[DFT (LDA)] WMoS₃Te in P3m1, neutral S vacancy (V_S) (site 1 of 3), 24-atom cell, from the pure elements (remark: doubtful: it includes the strain energy of another functional's geometry): formation energy = 4.05 eV
[DFT-HSE06] YScN₂, thin film exposing the (100) face, about 8 Å thick ({110} on the underlying cubic axes): theoretical smallest direct gap = 0.777 eV
[PBE+D3(BJ)] CsKSnCl6 in F-43m: electron effective mass = 0.58 electron masses
[HSE06+D3(BJ)] AgGaSbCl in R3m, (112̄0) face, 8.7 Å film: theoretical band gap = 2.14 eV
[SevenNet-0 (machine-learned potential)] CdSnO₃ in C2/m: formation energy = -1.39 eV per atom
[DFT-PBE] 2H-BaCoO₃: density of states within about 0.4 eV of the Fermi level = 0.436 states/eV per atom, spin polarisation near the Fermi level = -76.80 %, largest spin moment on one atom = 0.771 μB; vs measured: ordered moment = 0.53 μB (hexagonal, chains of face-sharing CoO6 octahedra, for Co, neutron powder diffraction)
[PBE0@PBE] Al₃BP₄ in Cm, (0 1 0) face, 3.7 Å film: theoretical band gap = 3.25 eV
[PBEsol+D3(BJ)] α-CdP₂, neutral P vacancy (V_P) (site 1 of 2), 24-atom cell, Cd-rich: formation energy = 2.30 eV